DFT results

| formula | space group | system | functional | remark | result | observed |
|---|---|---|---|---|---|---|
| monoclinic PdS4Zr | P2/m | under biaxial strain of -1.2% in the (100) plane | r²SCAN+rVV10 | without LO-TO splitting | highest phonon wavenumber at q = 0 (without LO–TO splitting) 343 cm-1 | - |
| trigonal CoMnPt | P3m1 | - | LDA | doubtful: it includes the strain energy of another functional's geometry | E_form 0.2 eV atom⁻¹ | - |
| NiAl | Pm-3m | on the lattice of PdAl | PW91 | - | magnetization M 0.0 μB/atom | - |
| monoclinic Al3AsP2 | Cc | - | LAK | - | calculated energy band gap 2.3 eV | - |
| monoclinic C3Si2Ta | Cm | - | optB88-vdW | - | mean atomic volume 13 A^3/atom | - |
| tetragonal Ca2O6RuSn | P4/mmm | - | GGA-PBE | - | density 5.154 g/cc; mean NN distance 2.143 Å; unit cell dimension a 3.969 Å; lattice parameter c 8.097 Å; avg. NN distance at the Ca site (12 neighbors) 2.826 Å | - |
| trigonal CGePbSn | P3m1 | - | SevenNet-l3i5 (machine-learned potential) | - | Voigt–Reuss–Hill shear modulus 14.13 GPa; VRH Young's modulus 38.76 GPa; C11 85.38 GPa; C12 43.78 GPa; C13 30.43 GPa; C33 76.49 GPa | - |
| In6P5As | C222 | -1.2% biaxial strain in the (001) plane | r²SCAN | - | directional harmonic mean hole mass ⟨1/m_h*⟩⁻¹ 0.150 m₀; E(ε) − E(0) 2.246 meV per atom; average of the two in-plane principal stresses (tension taken as positive) -1.139 GPa | - |
| cubic AsGePd | F-43m | in the NiGeAs lattice | GGA-PBE | - | DOS within ~0.2 eV of E_F 0.503 states/eV per atom; average v_F 7.286 10⁵ m/s | - |
| hexagonal magnesium sulphide | P63mc | -1.5% uniaxial strain parallel to [1-100] | PBEsol+D3 | - | mean atomic volume 22 A^3/atom | unstrained MgS (Fm-3m): volume 17.61 Å³/atom (diffraction) |
| α-gallia | - | under biaxial strain of -2.4% in the (0001) plane | PET-OMat-S (machine-learned potential) | - | E(ε) − E(0) 15.62 meV per atom; average of the two in-plane principal stresses (tension taken as positive) -10.29 GPa | - |
| rhombohedral C5Nb4V | R-3m | - | r²SCAN | - | DOS within ~0.2 eV of E_F 0.419 states/eV per atom | - |
| zinc-blende cadmium selenide | - | under biaxial strain of +0.75% in the (111) plane | GW (G0W0@PBE) | - | calculated min. direct gap 1.200 eV | unstrained CdSe (sphalerite, F-43m): band gap 1.7 eV (300 K, direct) |
| orthorhombic Bi2Ca2Zn | Ibam | - | PET-MAD-S 1.6 (machine-learned potential) | - | mean atomic volume 30 A^3/atom | - |
| InGa2AlSe6 | R3 | - | GGA-PBEsol | - | mean atomic volume 22 A^3/atom | - |
| orthorhombic AgAu2 | Cmcm | under biaxial strain of +0.5% in the (001) plane | vdW-DF2 | - | DOS within ~0.2 eV of E_F 0.274 states/eV per atom | - |
| InGaAl2S6 | R3 | - | GGA-PBE | - | directional harmonic mean hole mass ⟨1/m_h*⟩⁻¹ 0.655 m₀ | - |
| tetragonal BeGeP4SnZn | I-4 | +1.5% shear deformation between [001] and [110] | GGA-PBEsol | - | directional harmonic mean hole mass ⟨1/m_h*⟩⁻¹ 0.225 m₀; E(ε) − E(0) 0.878 meV per atom; τ_shear 0.961 GPa | - |
| rhombohedral lithium bismuthate | R-3 | in the LiNbO3 lattice | LDA | - | electron band mass 0.37 m₀ | - |
| face-centered cubic metallic rhodium | - | - | GGA-PBEsol | - | bulk modulus B 296 GPa | bulk modulus 270.4 GPa (298 K, isothermal) |
| tetragonal HfO4V | P-4m2 | - | vdW-DF | doubtful: it includes the strain energy of another functional's geometry | E_form -3.0 eV atom⁻¹ | - |
| Zn3S2Te | P3m1 | - | LDA | - | mean atomic volume 21 A^3/atom | - |
| Ge7C | P-43m | +1.5% biaxial strain in the (001) plane | GGA-PBEsol | - | calculated energy band gap 0.0 eV | - |
| wurtzite aluminum nitride | - | -1.5% (0001) biaxial strain, out-of-plane dimension fixed | GGA-PBE | - | lowest Γ-point phonon frequency excluding acoustic modes (imaginary reported as negative) 232.8 cm-1 | - |
| rhombohedral Al2PSb | R3m | under biaxial strain of -1% in the (0001) plane | PET-OMat-S (machine-learned potential) | - | mean atomic volume 25 A^3/atom | - |
| tetragonal CoNiRu2Si8 | P4mm | - | GGA-PBEsol | doubtful: it includes the strain energy of another functional's geometry | E_form -0.4 eV atom⁻¹ | - |
| Ga2AlN3 | Cmc21 | -0.8% biaxial strain in the (001) plane | GLLB-SC | - | directional harmonic mean hole mass ⟨1/m_h*⟩⁻¹ 0.571 m₀ | - |
| orthorhombic platinum monogermanide | - | - | vdW-DF-cx | - | DOS within ~0.2 eV of E_F 0.250 states/eV per atom | - |
| monoclinic Au2Ni5 | C2/m | - | MACE-MPA-0 (machine-learned potential) | - | mean atomic volume 13 A^3/atom | - |
| orthorhombic CGeSnTa | Pmm2 | in the GePbCSn lattice | r²SCAN+rVV10 | - | DOS within ~0.2 eV of E_F 0.940 states/eV per atom; average v_F 2.669 10⁵ m/s | - |
| orthorhombic GeO8Si3 | Immm | under biaxial strain of +0.75% in the (001) plane | GGA-PBEsol | - | low-frequency dielectric constant 12 | - |
| hexagonal Br2MoP2W | P-6m2 | under 0.5 GPa pressure | rVV10 | - | DOS within ~0.2 eV of E_F 0.993 states/eV per atom | - |